compound; symmetry; system; experimental value; theory; V/N [Å³/atom]
cubic spinel zinc gallate; -; +3.6% axial strain in the [111] direction; -; GFN1-xTB (tight binding); 11.9
tetragonal Li2CrF6; P42/mnm, #136; -; Li2CrF6 (P21/c): volume 10.38 Å³/atom (diffraction); MACE-MPA-0 (machine-learned potential); 11.2
trigonal ZnSnN2 (zinc tin nitride); P3m1, #156; -; -; SevenNet-l3i5 (machine-learned potential); 14.1
tetragonal Hg2ZnTe3; I-4m2, #119; -; -; PET-OMat-S+D3(BJ) (machine-learned potential); 32.7
monoclinic Ga3P2As; Cm, #8; -; -; GFN1-xTB (tight binding); 22.9
trigonal Ge2SiC; P3m1, #156; at 12 gigapascals; -; PBE; 16.2
hexagonal LiMg2; P63/mmc, #194; +2% axial strain in the [0001] direction; -; PBEsol; 21.7
trigonal Al3P2As; P3m1, #156; -2.4% (0001) biaxial strain; -; r2SCAN; 20.6